Simulation summary

* α-Bi2SeO5, +1.6% uniaxial deformation along [001], cell otherwise fixed: r2SCAN+D3(BJ) calculated band gap 3.38 eV
* InGa2Ge in No. 166: HSE06 calculated band gap 0.00 eV
* Zn4HgO5 in I4/m: PBEsol calculated band gap 0.00 eV
* Ga4AlN4As in No. 119: HSE12 calculated band gap 0.00 eV
* W4GaC2As in P-6m2: HSE06 calculated band gap 0.00 eV
* Bi2O2Se in No. 139, +1% uniaxial deformation along [100], cell otherwise fixed: AM05 calculated band gap 0.34 eV
* rutile GeO2 in P42/mnm, +4.5% shear strain between [001] and [110]: B3LYP calculated band gap 3.64 eV; vs experiment: unstrained GeO2 (rutile, P42/mnm): band gap 4.68 eV (10 K, optical absorption)
* Sc3NiCu2 in No. 65, ε_biax = -1.5% in the (001) plane: HSE06 calculated band gap 0.00 eV
* KTlCu4Nb2S8 in No. 6: r²SCAN calculated band gap 1.74 eV
* PtGe in No. 166: HSE06 calculated band gap 0.00 eV; vs experiment: PtGe (phase not stated): band gap 0 eV (a metal, no gap)
* In5AlP4Sb2 in No. 156, -1.5% uniaxial strain parallel to [1-100]: PBEsol calculated band gap 0.00 eV
* Al4AsSb3 in R3m, on the lattice of Ga4AsSb3: HSEsol+SOC calculated band gap 0.86 eV
* HfZr3Pd2 in No. 99, pressurized to 2 GPa: HSE06 calculated band gap 0.00 eV
* NiAs-type BaO in No. 194: HSE06 calculated band gap 3.83 eV; vs experiment: BaO (phase not stated): band gap 3.8 eV (123 to 303 K)
* La5YO9 in P31m: r²SCAN calculated band gap 4.29 eV
* In4PAsSb2 in Pmm2, -0.5% biaxial strain in the (001) plane: HSE06 calculated band gap 0.36 eV
* K2YBiTe4 in No. 10: GW (G0W0 from r2SCAN) calculated band gap 2.48 eV
* W2CuNi in No. 25: HSE06 calculated band gap 0.00 eV
* SnZrF6 in No. 225: DSH calculated band gap 8.09 eV
* MgLu2RhO6 in No. 148: r2SCAN+rVV10 calculated band gap 0.00 eV
* infinite-layer SrCuO2 in P4/mmm, +3.6% uniaxial strain along [110]: HSE06 calculated band gap 0.00 eV; vs experiment: unstrained SrCuO2 (phase not stated): optical gap 1.8 eV
* LaSbS2F2 in No. 31, ε_biax = +0.75% in the (001) plane: DD-r2SCANH calculated band gap 2.98 eV
* beta-InSe, +1% uniaxial deformation along [11-20], cell otherwise fixed: HSE06+D3 calculated band gap 1.19 eV; vs experiment: unstrained InSe (P63/mmc): band gap 1.28 eV
* Hf2Pt2S2Te5Se in No. 8: HSE06 (remark: doubtful: it relaxed to a cell whose proportions differ from the given one's by over 8%) calculated band gap 0.21 eV
* antiperovskite Ca3SnO, -4.5% uniaxial deformation along [111], cell otherwise fixed: PBEsol calculated band gap 0.00 eV
* Ti3TaNi2 in No. 42, with the lattice vectors of Zr3TaNi2: HSE06 calculated band gap 0.00 eV
* In3AlP4 in No. 6: HSE06 calculated band gap 1.94 eV; vs experiment: In3AlP4 (alloy, P63mc): band gap 2.05 eV (nanostructure, 300 K, cathodoluminescence)
* BaZrAs2O8 in No. 12, with the lattice vectors of BaTiAs2O8: mBJ calculated band gap 5.25 eV
* ZrAuCu4 in No. 216: LDA calculated band gap 0.00 eV
* Ta3Ge2Si4 in No. 21: rev-vdW-DF2 calculated band gap 0.00 eV
* TaTiC2 in No. 59: r²SCAN calculated band gap 0.00 eV
* Ga2AlNAs2 in No. 156: HSE06 calculated band gap 0.00 eV